{"compound": "Cs2TiS3", "space_group": "Cmcm", "system": "(112) surface", "method": "r2SCAN+rVV10", "surface energy [J/m2]": 0.33}
{"compound": "rock salt vanadium nitride", "measured": "density 6.13 g/cm³ (face-centred cubic), cohesive energy 6.34 eV per atom (NaCl type)", "method": "r²SCAN", "density [g/cm³]": 6.05, "cohesive energy [eV/atom]": 5.95, "states at Fermi level [per eV per atom]": 0.801}
{"compound": "Hf₂Fe₃Si", "space_group": "No. 194", "method": "r²SCAN", "density [g/cm³]": 10.80, "energy above competing phases [meV/atom]": -13, "cohesive energy [eV/atom]": 5.71, "states at Fermi level [per eV per atom]": 0.35}
{"compound": "Al₃O₃(PO₄)", "space_group": "No. 160", "method": "HSE06", "energy of formation [eV/atom]": -2.92}
{"compound": "Pd₈Ge₂Sb(511̄)", "space_group": "No. 12", "method": "the study of adsorption in HSE06 (starting from r2SCAN's structures)", "adsorption energy of H by HSE06 [eV]": -0.47, "adsorption energy of S by HSE06 [eV]": -1.271, "adsorption energy of H less that of S by HSE06 [eV]": 0.80}
{"compound": "Zr₂GeN", "space_group": "No. 194", "system": "Co interstitial defect", "method": "r²SCAN", "binding energy of one added Co atom [eV]": -0.41, "volume that one added Co atom takes up [Å³]": 8.2, "change of the cell's net moment with one Co atom added [μB]": 0.00}
{"compound": "BaNi2P2", "space_group": "I4/mmm", "measured": "band gap 0 eV (a metal, no gap)", "method": "r²SCAN", "calculated band gap [eV]": 0.00}
{"compound": "ZnSnSbAs", "space_group": "No. 9", "method": "derived from HSE06, and from the study of doping limits (r2SCAN+rVV10, against HSE06's band edges)", "span between the two doping limits [eV]": 1.00}
{"compound": "Ti₈CO₄", "space_group": "No. 115", "method": "r²SCAN", "volume [Å³/atom]": 11.5}
{"compound": "MnRhAl2", "space_group": "P4/mmm", "method": "r2SCAN+rVV10", "largest atomic moment [μB]": 2.84, "magnetisation [T]": 0.56, "size of the spin polarisation at Fermi level [%]": 13, "lead of parallel spins over the best other order [meV per magnetic atom]": 26}
{"compound": "Tm₄Pt₃", "space_group": "No. 148", "method": "r²SCAN", "density [g/cm³]": 13.55, "energy above competing phases [meV/atom]": 22, "states at Fermi level [per eV per atom]": 0.51}
{"compound": "Y₂ZrO₅", "space_group": "No. 15", "method": "DD-RSH-CAM with spin-orbit coupling", "calculated band gap [eV]": 6.07}
{"compound": "CuSn₂As₃(001)", "space_group": "No. 9", "method": "RPBE", "surface energy [J/m2]": 0.45}
{"compound": "Hf₆Zn₇", "space_group": "No. 166", "method": "r²SCAN", "volume [Å³/atom]": 17.3}
{"compound": "BaB₂Se₆", "space_group": "No. 64", "method": "r²SCAN", "energy of formation [eV/atom]": -0.70}
{"compound": "K₄CdAs₂", "space_group": "No. 166", "method": "r²SCAN", "energy of formation [eV/atom]": -0.55}
{"compound": "YZnAl", "space_group": "P63/mmc", "method": "r²SCAN", "density [g/cm³]": 4.85, "energy above competing phases [meV/atom]": 9, "cohesive energy [eV/atom]": 3.57, "states at Fermi level [per eV per atom]": 0.56}
{"compound": "Ca₃Cu₂Al₇(101̄1)", "space_group": "No. 166", "method": "r²SCAN", "remark": "on (10−11), next to Al and Ca", "energy of H2's fragments side by side in r2SCAN [eV]": -0.70}
{"compound": "MgVO₃", "space_group": "No. 63", "method": "r2SCAN+U", "bulk modulus [GPa]": 120}
{"compound": "ordered SnTe₀.₂₅Se₀.₇₅", "space_group": "No. 31", "method": "G₀W₀@r2SCAN", "calculated band gap by G0W0 [eV]": 0.40}
{"compound": "aluminum tantalate (AlTaO₄)", "space_group": "No. 12", "system": "Ti-for-Ta substitution", "method": "the study of a defect in DD-RSH-CAM (with r2SCAN's lattice and size correction)", "defect's donor level by DD-RSH-CAM, below the conduction-band bottom [eV]": 5.65, "defect's acceptor level by DD-RSH-CAM, above the valence-band top [eV]": 2.83, "defect's deepest level by DD-RSH-CAM, from the nearer band edge [eV]": 2.83}
{"compound": "BiSb₃Te₃", "space_group": "No. 166", "method": "r2SCAN+rVV10", "bulk modulus [GPa]": 34}
{"compound": "Sr2Mg(BO3)2", "space_group": "C2/m", "system": "(11-2) surface", "method": "r²SCAN", "surface energy [J/m2]": 0.74}
{"compound": "Sc₃Ti₅N₈", "space_group": "No. 166", "method": "r²SCAN", "volume [Å³/atom]": 10.1}